DFT results

At the GFN1-xTB (tight binding) level, γ-AgI shows a bulk elastic modulus of 42 GPa. In the lab, it shows a bulk modulus of 24.3 GPa (cubic ZnS type, mean cation polyhedral modulus, equals crystal's by symmetry). According to MACE-MPA-0 (machine-learned potential), GaB₂N₂P (I4̄m2, tetragonal) has a bulk elastic modulus of 168 GPa. At the PET-OMAD-S (machine-learned potential) level, In2AlN3 (P3m1) shows a bulk elastic modulus of 148 GPa. At the DFT-LDA level, Si₃C₅ (P4̄3m, cubic) shows a bulk elastic modulus of 259 GPa. According to PET-OMat-S (machine-learned potential), W2PdB2 (Immm) has a bulk elastic modulus of 294 GPa. At the PET-OMAD-S (machine-learned potential) level, CaMg₂Bi₂ (P3̄m1, trigonal) (at 2 GPa) shows a bulk elastic modulus of 46 GPa. As measured, CaMg2Bi2 (P-3m1) at ambient pressure has a bulk modulus of 37 GPa (synchrotron XRD in a diamond anvil cell). At the DFT (PBEsol) level, ordered Cs₀.₅Na₀.₅Cl (P4/mmm, tetragonal) shows a bulk elastic modulus of 18 GPa. At the DFT (PBEsol) level, Sn7Si (P-43m) shows a bulk elastic modulus of 46 GPa. At the DFT (PBEsol) level, CdPbF₄ (P4/mmm, tetragonal) shows a bulk elastic modulus of 92 GPa. At the DFT (PBEsol) level, ZnGeN₂ (R3m, rhombohedral) shows a bulk elastic modulus of 164 GPa. At the DFT (PBEsol) level, ScYN2 (R3m) shows a bulk elastic modulus of 131 GPa. According to DFT (PBEsol), B2 RuSi has a bulk elastic modulus of 280 GPa. According to DFT (PBEsol), ordered Ta₁.₅Nb₀.₅C (P3m1, trigonal) has a bulk elastic modulus of 262 GPa. According to DFT (PBEsol), Zn2STe (P-4m2) (+1.2% biaxial strain in the (001) plane) has a bulk elastic modulus of 60 GPa. According to DFT (PBEsol), AlBP₂ (P3m1, trigonal) (+3% uniaxial strain along [1-100]) has a bulk elastic modulus of 100 GPa. At the DFT (PBEsol) level, WB (P-6m2) shows a bulk elastic modulus of 307 GPa. Experiment gives WB (I41/amd) a bulk modulus of 381 GPa (powder, radial X-ray diffraction in a diamond anvil cell to 36 GPa).